Computed values

With r2SCAN+U, we obtain for Ca₄FeAl₅Si₆O₂₄(OH)₂ (Pm, no. 6) (remark: without LO-TO splitting) a highest zone-center phonon of 3511 cm⁻¹. Calculations on MgGaF₅ (P-1, no. 2) with r2SCAN0 (remark: without LO-TO splitting) yield a highest zone-center phonon of 684 cm⁻¹. With r2SCANh, we obtain for Sr2GaTaO6 (I4/m) (remark: without LO-TO splitting) a highest zone-center phonon of 871 cm⁻¹. Calculations on MgTiN₂ (R-3m, no. 166) with HSEsol (remark: without LO-TO splitting) yield a highest zone-center phonon of 720 cm⁻¹. With r2SCANh, we obtain for La₂ZnO₄ (Pnma, no. 62) (remark: without LO-TO splitting) a highest zone-center phonon of 672 cm⁻¹. Calculations on Ca₃Si₉B₃₆C (R3m, no. 160) with r²SCAN (remark: without LO-TO splitting) yield a highest zone-center phonon of 1060 cm⁻¹. With r2SCAN+U, we obtain for olivine Mg₂SiO₄ (remark: without LO-TO splitting) a highest zone-center phonon of 986 cm⁻¹. When Mg2SiO4 (Pnma) is measured, the highest zone-centre phonon is 987 cm⁻¹ (single crystal, infrared reflectivity). Calculations on ZrVO₄ (P2/c, no. 13) with r²SCAN (remark: without LO-TO splitting) yield a highest zone-center phonon of 781 cm⁻¹.